Computed values

[GGA-PBEsol] scheelite-type calcium molybdate (remark: without LO-TO splitting): highest Γ-point phonon frequency = 873 cm^-1 [expt.: highest zone-centre phonon 877 cm⁻¹ (Raman spectroscopy)]
[PET-OMAD-S (machine-learned potential)] rutile SnO2 in P42/mnm, -3% biaxial strain in the (001) plane: average lattice thermal conductivity at 300 K = 30.23 W/m-K, in-plane (⊥ c) lattice thermal conductivity at 300 K = 27.39 W/m-K, c-axis lattice thermal conductivity at 300 K = 35.90 W/m-K, directionally averaged lattice thermal conductivity at 300 K without isotope scattering = 31.49 W/m-K [expt.: unstrained SnO2 (P42/mnm): thermal conductivity 30.4 W/(m K) (328 K), thermal conductivity 98 W/(m K) (along c, 300 K); unstrained SnO2 (rutile, P42/mnm): thermal conductivity 55 W/(m K) (in the basal plane)]
[PET-OMAD-S (machine-learned potential)] L11 PtCu in R-3m: atomic volume = 13.4 A^3/atom
[r²SCAN] LaRu2P2 in I4/mmm (remark: doubtful: it includes the strain energy of another functional's geometry): E_form = -1.15 eV/atom
[GGA-PBEsol] WTaNb2C4 in P4/mmm, on the lattice of HfTaNb2C4 (remark: doubtful): N(E) within ~0.2 eV of E_F = 0.397 states/eV per atom
[GGA-PBEsol] Ti2HfCN2 in I4mm: lowest zone-center optical phonon frequency (negative if imaginary) = 166.8 cm^-1, basal-plane ρ_e-ph at 300 K = 15.41 micro-ohm cm, phonon resistivity ρ_ph parallel to c at T = 300 K = 29.19 micro-ohm cm, electron-phonon coupling constant λ = 0.488, conduction-electron mean free path at 300 K = 5.918 nm
[LDA] tetragonal PTO in P4mm, pressure: 5 GPa: atomic volume = 11.6 A^3/atom [expt.: PbTiO3 (P4mm) at ambient pressure: volume 12.63 Å³/atom (diffraction)]
[r²SCAN+rVV10] WRuRhAl in P4mm: N(E) within ~0.2 eV of E_F = 0.577 states/eV per atom, mean carrier speed at the Fermi energy = 5.367 10⁵ m/s